Calculated properties

With DFT (PBEsol), we obtain for ZrScMg (P3m1) a lowest zone-centre optic mode frequency (negative when imaginary) of 100.9 cm⁻¹, a phonon-limited basal-plane resistivity at room temperature of 72.33 uOhm cm, a phonon resistivity ρ_ph parallel to c at room temperature of 100.5 uOhm cm, a total EPC strength λ of 0.710 and an electron MFP at room temperature of 2.291 nm.
Calculations on Pd5Mn (P4/mmm) with MACE-MPA-0 (machine-learned potential) (remark: not the ground state; without LO-TO splitting) yield a highest phonon wavenumber at q = 0 (without LO–TO splitting) of 228 cm⁻¹.
With PET-OMAD-S (machine-learned potential), we obtain for BiCu2Ca2As (P-6m2) a lowest zone-centre optic mode frequency (negative when imaginary) of -32.83 cm⁻¹.
With DFT (PBEsol), we obtain for Zn2ZrHf (P4/mmm) (remark: without LO-TO splitting) a highest phonon wavenumber at q = 0 (without LO–TO splitting) of 190 cm⁻¹.
Calculations on YZrF6 (Fm-3m) with SevenNet-0 (machine-learned potential) yield a formation energy of -3.6 eV per atom.
Calculations on SnCu4Ca (F-43m) with DFT (PBEsol) yield a G_H of 52.98 GPa, a Young's modulus (Voigt–Reuss–Hill average) of 135.7 GPa, an elastic stiffness c11 of 158.4 GPa, an elastic stiffness c12 of 75.10 GPa, an elastic stiffness c44 of 62.22 GPa and a Poisson's ratio (Voigt–Reuss–Hill average) of 0.280.
Calculations on InLuS2 (P63/mmc) with MACE-MPA-0 (machine-learned potential) yield a G_H of 25.17 GPa, a Young's modulus (Voigt–Reuss–Hill average) of 61.96 GPa, an elastic stiffness c11 of 75.76 GPa, an elastic stiffness c12 of 21.21 GPa, an elastic stiffness c13 of 18.25 GPa and an elastic stiffness c33 of 77.95 GPa.
With SevenNet-0 (machine-learned potential), we obtain for NiY2P (Amm2) a lowest zone-centre optic mode frequency (negative when imaginary) of 109.9 cm⁻¹.
Calculations on ScNaTe2 (P-3m1) with PET-OMAD-S (machine-learned potential) yield an incompressibility of 34 GPa.
Calculations on RuNbZrN3 (P6322) with HSE06 hybrid DFT yield a formation energy of -0.7 eV per atom.
With r2SCAN+D4+SOC, we obtain for AlGaCu2Se4 (I-42m) a directionally averaged hole effective mass (harmonic mean) of 0.291 m_e.
Measurements on unstrained BAs (F-43m) find a volume of 13.63 Å³/atom (diffraction). Calculations on zinc blende boron monoarsenide (+2% strain applied along the [001] axis) with GFN1-xTB (tight binding) yield a volume per atom of 13 Å³/atom.
Calculations on TaNi5Al4 (P4/mmm) with r2SCAN meta-GGA (remark: without LO-TO splitting) yield a highest phonon wavenumber at q = 0 (without LO–TO splitting) of 357 cm⁻¹.
With r2SCAN+D3(BJ)-ATM, we obtain for Rh5Ag2 (I4/mmm) a volume per atom of 15 Å³/atom.
Calculations on AgCuFr2O4 (Amm2) (+2% strain applied along the [100] axis) with HSE06 hybrid DFT yield a calculated direct gap E_g,dir of 3.064 eV, a strain energy per atom of 4.229 meV per atom and an axial stress under uniaxial loading (tensile positive) of 2.765 GPa.
With DFT (PBEsol), we obtain for AuInSb2 (P3m1) (constrained to the InGaSb2 lattice) a N(E) within ~0.2 eV of E_F of 0.844 states/eV per atom and a ⟨v_F⟩ of 4.465 10⁵ m/s.
Calculations on V2LuYO8 (I-4) with r2SCAN meta-GGA yield a directionally averaged hole effective mass (harmonic mean) of 2.172 m_e.
Calculations on Ru5Si (Cmmm) with PET-OMat-S (machine-learned potential) yield a volume per atom of 14 Å³/atom.
With r2SCAN meta-GGA, we obtain for Ba4N2HCl (R-3m) a crystallographic density D_x of 4.921 g/cm³, a mean nearest-neighbor separation of 2.874 Å, a unit-cell parameter a of 4.057 Å, a c-axis lattice parameter of 43.59 Å and an average distance from the Cl site to its 6 nearest neighbors of 3.325 Å.
Calculations on ScNi4Al (Cmmm) with r2SCAN+rVV10 (remark: doubtful: it includes the strain energy of another functional's geometry) yield a formation energy of -0.5 eV per atom.
Calculations on PbHfO3 (C2/m) with HSE06+BSE yield a binding energy E_bind of the lowest momentum-direct exciton of 0.429 eV, a spectral position of the lowest-energy bright exciton of 3.403 eV and a RI at 589 nm (incl. excitons) of 2.477.
With SevenNet-0+D3(BJ) (machine-learned potential), we obtain for Pb2Sb2O4IBr (Pm) (remark: doubtful: it relaxed to a cell whose proportions differ from the given one's by over 8%) a maximum phonon frequency at Γ (simulation cell) of 524.3 cm⁻¹ and a mixing energy relative to PbSbO2I and PbSbO2Br in the P21/m structure of 3.549 meV per atom.
Calculations on Na2K2CsH5 (C2/m) with PET-MAD-S 1.6 (machine-learned potential) yield a G_H of 8.33 GPa, a Young's modulus (Voigt–Reuss–Hill average) of 20.16 GPa, a maximum phonon frequency at Γ (simulation cell) of 805.4 cm⁻¹, a mixing energy relative to CsK4H5 and CsNa4H5 in the C2/m structure of 23.40 meV per atom, a Poisson's ratio (Voigt–Reuss–Hill average) of 0.210 and a longitudinal sound velocity v_l (polycrystalline) of 3.351 km s⁻¹.
Calculations on Pt4GaSi (P4/mmm) with DFT (PBEsol) (remark: without LO-TO splitting) yield a highest phonon wavenumber at q = 0 (without LO–TO splitting) of 378 cm⁻¹.